Calculations on In5Ga3Se8 (space group P3m1) (+2% uniaxial strain along [11-20]) with r2SCAN+D3(BJ) yield an average strain perpendicular to the loading direction of -0.514 %.
With GGA-PBEsol, we obtain for Fe3Sn (space group P63/mmc) (+1% uniaxial strain along [1-100]) a volume of 13 Å³ per atom. Experiment gives unstrained Fe3Sn (P63/mmc) a volume of 13.98 Å³/atom (diffraction).
With PBEsol+DMFT, we obtain for CdV2S6 (space group C2/m) (on the lattice of MnV2S6) a largest long-lived d-shell local moment in the paramagnetic state of 0.215 μB, a largest instantaneous d-electron local moment of 1.796 μB and an effective mass enhancement of 1.197.
Calculations on SrSbO$_3$ (space group C2/m, monoclinic) with mBJ yield an average electron effective mass of 0.35 mₑ.
With GGA-PBEsol, we obtain for HfTi$_2$PdNi$_3$P$_4$ (space group Pm, monoclinic) (at 6 gigapascals) a near-Fermi-level density of states (DOS, window half-width ≈ 0.4 eV) of 0.363 states/eV per atom.
Calculations on Co$_5$Al$_3$ (space group P3m1, trigonal) with DFT-LDA yield a near-Fermi-level density of states (DOS, window half-width ≈ 0.2 eV) of 0.884 states/eV per atom, a spin polarisation in the vicinity of the Fermi level of -41.21 % and a maximum local spin moment of 1.624 μB.
With HSE, we obtain for Zr$_4$C$_2$NO (space group Imma, orthorhombic) (remark: doubtful: it includes the strain energy of another functional's geometry) a total energy with respect to the Cmmm-ordered phase of -19.54 meV/atom.
Calculations on rhombohedral perovskite BiAlO$_3$ (biaxial ε$_∥$ = +2%, (10$\bar{1}$0) plane) with r²SCAN (remark: doubtful) yield a harmonic mean of the directional hole effective masses of 2.199 mₑ.